{"formula": "tetragonal ordered Ba₀.₅Sr₀.₅Te", "sg": "#123", "case": "2 GPa", "xc": "DFT (PBEsol)", "mean atomic volume [Å³/atom]": 37.2}
{"formula": "triclinic Nb₂Pd₃O₈", "sg": "#2", "xc": "r2SCAN meta-GGA", "mean atomic volume [Å³/atom]": 13.4}
{"formula": "cubic RbPN₂", "sg": "#227", "xc": "DFT (PBEsol)", "mean atomic volume [Å³/atom]": 13.1}
{"formula": "tetragonal CZTSe", "sg": "#121", "case": "(110) biaxial strain, ε = -1%", "xc": "DFT (PBEsol)", "mean atomic volume [Å³/atom]": 22.4, "observed": "unstrained Cu2ZnSnSe4 (I-42m): volume = 22.93 Å³/atom (diffraction)"}
{"formula": "CsAlSbH", "sg": "R3m", "xc": "r2SCAN meta-GGA", "mean atomic volume [Å³/atom]": 29.6}
{"formula": "tetragonal Mo₂CrTa₃", "sg": "#123", "xc": "PET-OMat-S (machine-learned potential)", "mean atomic volume [Å³/atom]": 16.2}
{"formula": "CoPd2Ni", "sg": "P4/mmm", "xc": "MS0", "remark": "doubtful: the cell isn't fully relaxed", "mean atomic volume [Å³/atom]": 12.9}
{"formula": "CaLaNi2Si4", "sg": "Amm2", "case": "at 6 GPa", "xc": "HSE06 hybrid DFT", "mean atomic volume [Å³/atom]": 16.4}
{"formula": "trigonal GaIn₂NSb₂", "sg": "#156", "case": "(112̄0) biaxial strain, ε = +3%", "xc": "PET-OMat-S (machine-learned potential)", "mean atomic volume [Å³/atom]": 27.7}
{"formula": "tetragonal Cu₂MgGeTe₄", "sg": "#121", "case": "8 GPa", "xc": "r2SCAN meta-GGA", "mean atomic volume [Å³/atom]": 25.2}
{"formula": "trigonal palladium ditelluride", "sg": "#164", "case": "-2% strain applied along the [112̄0] axis", "xc": "r2SCAN meta-GGA", "mean atomic volume [Å³/atom]": 25.0, "observed": "unstrained PdTe2 (P-3m1): volume = 23.90 Å³/atom (113 K, diffraction)"}
{"formula": "orthorhombic Pt₅Ta", "sg": "#65", "case": "4 GPa", "xc": "r2SCAN meta-GGA", "mean atomic volume [Å³/atom]": 15.3}
{"formula": "trigonal Rh₃Ge₂", "sg": "#164", "xc": "DFT (PBEsol)", "mean atomic volume [Å³/atom]": 14.8}
{"formula": "alpha-molybdenum diboride", "sg": "#191", "xc": "DFT-LDA", "mean atomic volume [Å³/atom]": 8.5, "observed": "volume = 8.36 Å³/atom (diffraction)"}
{"formula": "Ta3Ru", "sg": "Fm-3m", "xc": "LAK", "mean atomic volume [Å³/atom]": 17.4}
{"formula": "trigonal AlYAs₂", "sg": "#156", "xc": "vdW-DF2", "mean atomic volume [Å³/atom]": 30.6}